Within HSE06+D3(BJ), a two-dimensional crystal of YClBr₂ [C2/m, #12] (1-layer-thick film) is found to have a calculated minimum vertical band gap of 5.519 eV.

Within TASK, a (110)-oriented surface of MgCuP [F-43m, #216] (d_slab = 10.2 Å) is found to have a calculated minimum vertical band gap of 1.374 eV.

Within HSE06, a (11-20)-oriented surface of Sc₄C₂SbTe [P-6m2, #187] (d_slab = 6.9 Å) is found to have a calculated minimum vertical band gap of 1.202 eV.

Within HSE12s, a (11-20)-oriented surface of RbBrF₂ [R-3m, #166] (d_slab = 4.6 Å) is found to have a calculated minimum vertical band gap of 5.431 eV.

Within HSEsol, a (110)-oriented surface of CsAuC₂ [P4/mmm, #123] (d_slab = 10.0 Å) is found to have a calculated minimum vertical band gap of 2.711 eV.

RaCa₂Sb₂ [P-3m1, #164] was studied in SCAN, where its calculated minimum vertical band gap equals 1.802 eV.

Within HSE06, a (100)-oriented surface of Al₅P₂Sb₃ [I-4m2, #119] (d_slab = 4.2 Å) is found to have a calculated minimum vertical band gap of 1.843 eV.

Within LDA, a (010)-oriented surface of AgBi₂O₃F [P2₁/m, #11] (d_slab = 7.1 Å) is found to have a calculated minimum vertical band gap of 2.431 eV.

A (001)-oriented surface of Cs₂Hg₃Ge₂S₈ [P-1, #2] (d_slab = 8.5 Å) was studied in LDA, where its calculated minimum vertical band gap equals 1.917 eV.

Measurements on bulk ZnP2 (P41212) find a smallest direct gap of 2.46 eV (optical spectra). A (100)-oriented surface of zinc diphosphide [Pna2₁, #33] (d_slab = 4.6 Å) was studied in HSE06, where its calculated minimum vertical band gap equals 2.550 eV.

In the lab, bulk SiO2 (P42/mnm) shows an optical gap of 8.75 eV (single crystal, 290 K, optical absorption threshold). Within HISS, a (101)-oriented surface of α-cristobalite silica [P4₁2₁2, #92] (d_slab = 8.2 Å) is found to have a calculated minimum vertical band gap of 8.378 eV.

Within HSE06, a (010)-oriented surface of Zn₃STe₂ [Imm2, #44] (d_slab = 12.4 Å) is found to have a calculated minimum vertical band gap of 2.311 eV.